- Y2CoSn3 [Cm]: DFT-LDA calculated VBM–CBM gap 0.00 eV
- Sr3Se2Te [P-3m1]: HSE calculated VBM–CBM gap 2.47 eV
- Ba3In2O6 [I4/mmm], biaxially strained by -2% in the (110) plane: M08-SO calculated VBM–CBM gap 4.31 eV [experiment: unstrained Ba3In2O6 (tetragonal, I4/mmm): band gap 2.8 eV (powder)]
- TlCdFBr2 [P21/m], biaxially strained by +1% in the (001) plane: HSE calculated VBM–CBM gap 4.18 eV
- ordered AlP0.8Sb0.2 [I-4], biaxially strained by -3% in the (001) plane: B1WC calculated VBM–CBM gap 1.87 eV
- ordered Ge0.4Sn0.6 [R3m]: HSE calculated VBM–CBM gap 0.00 eV
- ZrMoRu [I4mm], on the lattice of ZrTaRu: HSE12s calculated VBM–CBM gap 0.00 eV
- Cs2MgCl4 [I4/mmm], on the lattice of Cs2CdCl4: BEEF-vdW calculated VBM–CBM gap 4.38 eV
- WRuAg2 [Ama2]: HSE calculated VBM–CBM gap 0.00 eV
- ordered Sr1.5Ca0.5SO [P4/mmm]: HSE calculated VBM–CBM gap 3.44 eV
- PCl3 [P-1]: evGW0@r2SCAN calculated VBM–CBM gap 6.29 eV
- CaAgP [P63/mmc]: HSE calculated VBM–CBM gap 0.85 eV